First-principles data

PoTi in P6₃/mmc; DFT (r2SCAN); maximum local magnetic moment: 1.55 Bohr magnetons; μ_0M: 0.00 T; modulus of the electron spin polarization P(E_F): 0.00 %
GdNiGa2 in Cmmm; DFT (r2SCAN); maximum local magnetic moment: 7.13 Bohr magnetons; μ_0M: 0.00 T; modulus of the electron spin polarization P(E_F): 0.00 %; energetic preference for ferromagnetism over the lowest-lying alternative ordering: -17 meV per magnetic atom
TaNb3Te8 in P-6m2; r2SCAN+rVV10 (remark: the magnetic order is undecided); maximum local magnetic moment: 0.59 Bohr magnetons; μ_0M: 0.00 T; modulus of the electron spin polarization P(E_F): 5 %; energetic preference for ferromagnetism over the lowest-lying alternative ordering: 0.0 meV per magnetic atom
InO₂₄Pb₇Zr₈ in P1; B3LYP (remark: the magnetic order is undecided); maximum local magnetic moment: 0.15 Bohr magnetons; μ_0M: 0.02 T
MgMn₄O₈ in P-1; hybrid DFT (HSE06); maximum local magnetic moment: 3.27 Bohr magnetons; μ_0M: 0.00 T; energetic preference for ferromagnetism over the lowest-lying alternative ordering: -34 meV per magnetic atom
Bi₈InIr₇O₃₂ in P1; r2SCANh (remark: the magnetic order is undecided); maximum local magnetic moment: 0.85 Bohr magnetons; μ_0M: 0.00 T
IrNb15S32 in P1; DFT (r2SCAN) (remark: the magnetic order is undecided); maximum local magnetic moment: 0.25 Bohr magnetons; μ_0M: 0.00 T; modulus of the electron spin polarization P(E_F): 0.00 %
kusachiite (Bi₂CuO₄); r2SCAN+rVV10; maximum local magnetic moment: 0.62 Bohr magnetons; μ_0M: 0.00 T; energetic preference for ferromagnetism over the lowest-lying alternative ordering: -12 meV per magnetic atom; vs expt.: ordered moment 0.85 μB (for Cu, by neutron diffraction)